A15 V₃Si in Pm3̄n, (111) plane strained biaxially by +0.5%; PET-MAD-S 1.6 (machine-learned potential) (remark: without LO-TO splitting); highest Γ-point phonon frequency: 360 1/cm
M-type YTaO₄; vdW-DF; calculated bandgap energy: 4.12 eV; vs expt.: band gap = 5.0 eV (transmittance)
w-BN in P63mc, -1% biaxial strain in the (11-20) plane; GW (G0W0 from LDA); calculated min. direct gap: 10.43 eV; vs expt.: BN (hexagonal (h-BN), P63/mmc): smallest direct gap = 6.45 eV (film, doped, 300 K, photocurrent excitation spectroscopy)
VAlO₃ in R32, uniaxial [112̄0] strain of +2%; PBEsol; net magnetization: 0.40 μB per atom
Sc3C2I in P-3m1; SevenNet-0 (machine-learned potential); formation energy per atom: -0.85 eV per atom
ordered Mg₀.₅Cd₀.₅Te in R3m; PBE; volume per atom: 35.1 A^3/atom
TaWMo₂N₄ in P3m1; PBE (remark: doubtful: it includes the strain energy of another functional's geometry); formation energy per atom: -0.51 eV per atom
Zn2SSe in P3m1, +1% uniaxial strain along [0001]; MACE-MPA-0 (machine-learned potential); E(ε) − E(0): 0.682 meV atom⁻¹; axial stress under uniaxial loading (tensile positive): 1.011 GPa
La₅Pb₃ in P6₃/mcm; SCAN; near-Fermi-level density of states (DOS, window half-width ≈ 0.4 eV): 0.901 states/eV per atom
GaAlNP in R3m; PBE (remark: without LO-TO splitting); highest Γ-point phonon frequency: 651 1/cm
PbCdS2 in R-3m, on the lattice of PbCdSe2; PBE; ⟨dNN⟩: 2.941 angstrom; mean bond length between the S site and its 6 nearest neighbours: 2.991 angstrom
ordered Cd₀.₂₅Zn₀.₇₅S in P3m1, (0001) plane strained biaxially by -1.5%; PET-OMat-S+D3(BJ) (machine-learned potential); volume per atom: 20.4 A^3/atom
BaSnO2S in P4/mmm; PBE; formation energy per atom: -1.59 eV per atom
Hf2CN in C2/m, on the lattice of Nb2CN; r2SCAN; calculated bandgap energy: 0.00 eV
Cd₂ZnSeTe₂ in P3m1; GW (G0W0 from PBE); calculated min. direct gap: 0.959 eV
Ti₂PtNiSi₂ in Pmn2₁, (010) plane strained biaxially by +1.5%; PBEsol; longest Ni bond length in the first coordination shell: 2.889 angstrom; ε⊥ (normal to the (010) plane): -1.270 %
Ca₃SnI₈ in P3m1, (0001) plane strained biaxially by -1%; GLLB-SC; calculated bandgap energy: 3.39 eV
YSc2GaN4 in I4/mmm; PBE; me*: 0.31 m0
TiVAl₂ in P4/mmm; r2SCAN; formation energy per atom: -0.37 eV per atom
Cd2TeSe in P4/mmm; rev-vdW-DF2; formation energy per atom: -0.35 eV per atom
GaBAsP in R3m, uniaxial [11̄00] strain of -0.75%; rev-vdW-DF2 (remark: without LO-TO splitting); highest Γ-point phonon frequency: 699 1/cm
W₂MoO₉ in Cmmm, (001) plane strained biaxially by +2%; PET-MAD-S 1.6 (machine-learned potential); E(ε) − E(0): 15.44 meV atom⁻¹; mean in-plane stress (negative in compression): 8.051 GPa
SnHfSiO₆ in P2, fixed SnGeSiO₆ cell; PBE; ⟨dNN⟩: 1.734 angstrom; mean bond length between the Hf site and its 4 nearest neighbours: 1.896 angstrom
PbZnSeTe in Fmmm, pressurized to 6 GPa; PBEsol; longest Pb bond length in the first coordination shell: 2.950 angstrom; volume change: -17.30 %
Ta₂PdS₆, 2D form, biaxially strained in plane by +1.5%; WC; work function: 5.60 eV
BaHfC₂ in R3m; PBEsol; volume per atom: 21.1 A^3/atom
Li₃NbS₄ in P4̄3m; PET-OMat-S (machine-learned potential) (remark: without LO-TO splitting); highest Γ-point phonon frequency: 470 1/cm
ordered W₀.₅Mo₀.₅Te₂, 2D form; HSE06@PBE; VBM depth below vacuum: 4.88 eV
GaGe in F-43m, on the lattice of SnGe; PBE; near-Fermi-level density of states (DOS, window half-width ≈ 0.2 eV): 0.764 states/eV per atom; mean carrier speed at the Fermi energy: 5.892 10⁵ m/s
FeCo in Pm3̄m, fixed FePd cell; r2SCAN; ⟨dNN⟩: 2.632 angstrom; mean bond length between the Co site and its 8 nearest neighbours: 2.632 angstrom
CoPtPd₂Si₄ in Pm; PBE; volume per atom: 14.3 A^3/atom
MgMnSe₂ in P3̄m1; PBE (remark: not the ground state; without LO-TO splitting); highest Γ-point phonon frequency: 286 1/cm